First-principles data

We ran BEEF-vdW on RuO4 [C2/c] (+2% biaxial strain in the (001) plane, other dimensions held) and found that its strain energy Es is 0.390 meV per atom and its average in-plane normal stress (+ tensile, − compressive) is 0.414 GPa.
We ran PBEsol on Pb2RuTaO6 [P4/mmm] (at 10 GPa) and found that its magnetization M is 0.08 μ_B/atom.
We ran RPA@r2SCAN on YZrPt2 [P4/mmm] and found that its formation energy from the elements is -1.08 eV atom⁻¹.
We ran PBEsol on ZnRhSi2 [P4/nmm] (under uniaxial strain of +4.5% in the [010] direction, other dimensions fixed) and found that its electronic density of states near the Fermi level (within about 0.2 eV) is 0.312 states/eV per atom, its strain energy Es is 15.55 meV per atom and its uniaxial normal stress (compression negative) is 7.540 GPa.
We ran LDA on C16H12N8S2 [P-1] and found that its calculated direct band gap is 1.944 eV.
When Ag6GeSO8 [I4_1/amd] (under biaxial strain of -0.5% in the (001) plane) is calculated with MS-PBEl, the volume is 14.3 Å3/atom. When unstrained Ag6GeSO8 (I41/amd) is measured, the volume is 14.42 Å³/atom (diffraction).
We ran HSE06 on KScSe2 [P3m1] (remark: doubtful) and found that its electron effective mass is 0.86 m₀.
When Lu6Zn4CdSi [Cmmm] is calculated with r2SCAN, the Debye temperature from elastic constants is 256.0 K.